{"formula": "intermetallic NiCdBi8", "sg": "C222", "xc": "PET-OMat-S (machine-learned potential)", "volume [Å³ per atom]": 30.1}
{"formula": "AuH", "sg": "P63mc", "xc": "vdW-DF", "remark": "doubtful", "volume [Å³ per atom]": 13.7}
{"formula": "zinc-blende ZnSe", "xc": "DFT-PBE", "volume [Å³ per atom]": 23.6, "experimental value": "volume = 22.76 Å³/atom (diffraction)"}
{"formula": "Pb3Ti2SnO9", "sg": "P4/mmm", "case": "at 12 GPa", "xc": "DFT (r2SCAN)", "volume [Å³ per atom]": 12.0}
{"formula": "C40 CrSi2", "sg": "P6222", "case": "+3% uniaxial deformation along [0001]", "xc": "DFT-PBEsol", "volume [Å³ per atom]": 11.8, "experimental value": "unstrained CrSi2 (P6422): volume = 12.02 Å³/atom (diffraction)"}
{"formula": "intermetallic SrInPb", "sg": "Pnma", "xc": "MACE-MPA-0 (machine-learned potential)", "volume [Å³ per atom]": 33.1}
{"formula": "TaCoCu", "sg": "Cmcm", "xc": "EAM (force field)", "volume [Å³ per atom]": 13.2}
{"formula": "AlGaPSb", "sg": "Pmm2", "case": "+1% equibiaxial strain in (010)", "xc": "DFT-PBEsol", "volume [Å³ per atom]": 24.6}
{"formula": "tantalum niobium oxide (TaNbO5)", "sg": "Pm", "xc": "DFT-PBE", "volume [Å³ per atom]": 14.1}
{"formula": "tungsten oxide (WO2)", "sg": "P21/c", "xc": "PET-MAD-S 1.6 (machine-learned potential)", "volume [Å³ per atom]": 9.8, "experimental value": "volume = 11.09 Å³/atom (diffraction)"}
{"formula": "L10 NiFe", "sg": "P4/mmm", "case": "-1% uniaxial deformation along [110]", "xc": "PET-OMat-S (machine-learned potential)", "volume [Å³ per atom]": 11.2, "experimental value": "unstrained NiFe (P4/mmm): volume = 11.49 Å³/atom (diffraction)"}
{"formula": "Bi2O2Te", "sg": "R-3m", "xc": "PBE+D3(BJ)", "volume [Å³ per atom]": 21.5}
{"formula": "intermetallic NiAu", "sg": "R-3m", "xc": "AM05", "volume [Å³ per atom]": 13.9}
{"formula": "ThAs2", "sg": "P4/nmm", "xc": "PET-OMat-S (machine-learned potential)", "volume [Å³ per atom]": 24.3, "experimental value": "volume = 23.86 Å³/atom (diffraction)"}
{"formula": "tantalum tungsten germanide (Ta2WGe6)", "sg": "C222", "xc": "DFT-PBE", "volume [Å³ per atom]": 16.1}
{"formula": "ZnCd2S2Se", "sg": "Imm2", "case": "+3% uniaxial deformation along [100]", "xc": "PET-OMat-S (machine-learned potential)", "volume [Å³ per atom]": 25.5}